MACE-MPA-0 (machine-learned potential) run on YPt3Ge (space group P4mm) finished: C44 = 36.27 GPa, Poisson's ratio νH in the Hill approximation = 0.329, aggregate compressional wave velocity VP = 3.630 km/s, polycrystalline shear wave velocity = 1.834 km/s, Debye temperature ΘD from the average sound velocity = 230.6 K
PET-OMat-S (machine-learned potential) run on Sc6CoNi (space group Pmmm) finished: V/N = 20.3 A^3/atom
MS1 run on YLuN2 (space group P-3m1), at 12 GPa (remark: doubtful: the cell isn't fully relaxed) finished: V/N = 13.2 A^3/atom
DFT-HSE06 run on Zr3AlN (space group Cmcm), +2% uniaxial strain along [010] finished: calculated band gap = 0.00 eV
PET-MAD-S 1.6 (machine-learned potential) run on Ti3TaAl2N2 (space group P-3m1), -1% uniaxial strain along [11-20] finished: E_strained − E_unstrained = 1.098 meV per atom, uniaxial stress σ (positive in tension) = -2.568 GPa
PET-OMAD-S (machine-learned potential) run on Sn2Ge5Te7 (space group R-3m), +1% uniaxial strain along [0001] finished: V/N = 27.1 A^3/atom
DFT-HSE06 run on RbKCl2F12 (space group R-3), +2% biaxial strain in the (11-20) plane, other dimensions held finished: calculated minimum direct band gap = 4.666 eV
DFT-HSE06 run on CsLi2Cl3 (space group P-4m2) finished: calculated band gap = 6.84 eV
DFT-PBEsol run on rutile vanadium dioxide, +2.25% shear strain between [110] and [001] finished: magnetic moment = 0.33 Bohr magnetons per atom
r²SCAN+D3(BJ) run on ZrSn2S2Se4 (space group Cm), at 4 GPa finished: V/N = 22.9 A^3/atom
DSH run on CsYbF3 (space group Pm-3m) (remark: 4f levels left out) finished: calculated minimum direct band gap = 12.69 eV, median energy of optical excitations = 19.29 eV
DFT (LDA) run on CoAlNO (space group Pmc21) (remark: not the ground state) finished: magnetic moment = 0.75 Bohr magnetons per atom
DFT-r2SCAN run on Mg2TaPt4Si3 (space group P-4m2) finished: calculated band gap = 0.00 eV
RPA@r²SCAN run on ZnInPTe (space group R3m) (remark: doubtful: it includes the strain energy of another functional's geometry) finished: formation energy per atom = -0.45 eV atom⁻¹
DFT-HSE06 run on Cs3Na3Bi2 (space group P3m1) finished: calculated minimum direct band gap = 0.205 eV
DFT-r2SCAN run on X2-YSO (space group C2/c) finished: unit-cell parameter a = 14.44 Å, length of lattice vector b = 6.740 Å, unit cell dimension c = 10.43 Å, mass density = 4.423 g/cm3, average distance from each atom to its closest neighbor = 1.845 Å, cell angle beta (conventional cell) = 122.2 °; vs expt.: a = 14.406, b = 6.728, c = 10.421 Å (diffraction, on the paper's own axes), density 4490 kg/m³ (I2/a setting)